formula; space group; theory; result; lab value
Ge4SSeTe2; Pm, no. 6; GLLB-SC; direction-averaged hole mass mh (harmonic mean) 0.239 m_0; -
GaCu3; P63/mmc, no. 194; SevenNet-0 (machine-learned potential); formation energy from the elements -0.10 eV per atom; -
rutile (TiO2); -; rigid-ion Morse (force field); volume 10.5 Å3/atom; volume = 10.41 Å³/atom (diffraction)
WGeSi; I4mm, no. 107; MACE-MPA-0 (machine-learned potential); "Hill shear modulus 149.8 GPa; polycrystalline Young's modulus (Hill) 364.1 GPa; elastic tensor component C11 388.1 GPa; elastic tensor component C12 154.4 GPa; elastic tensor component C13 107.2 GPa; elastic tensor component C33 409.2 GPa"; -